Calculated properties

According to HSE06, GaCuSiTe4 in Pc has a calculated band gap of 1.5 eV.

At the r2SCAN+rVV10 level, TiTe2 (titanium(IV) telluride) in R-3m shows a calculated band gap of 0.0 eV. Measurements on TiTe2 (P-3m1) find a band gap of 0 eV (metallic, no gap).

At the HSE06 level, Mg4GeBiI in P-3m1 shows a calculated band gap of 0.9 eV.

At the r²SCAN level, ordered Zr0.8Ti0.2N in I4/m shows a calculated band gap of 0.0 eV.

At the r²SCAN level, TaHfCN in P6_3mc shows a calculated band gap of 0.0 eV.

At the HSE06 with spin-orbit coupling level, Nb5LiO8 in P2_1/c shows a calculated band gap of 0.2 eV.

At the DD-r2SCANH with spin-orbit coupling level, chalcopyrite Ga0.5Al0.5As shows a calculated band gap of 2.1 eV.

According to r²SCAN, RuZr6Sb2 in I4/mmm has a calculated band gap of 0.0 eV.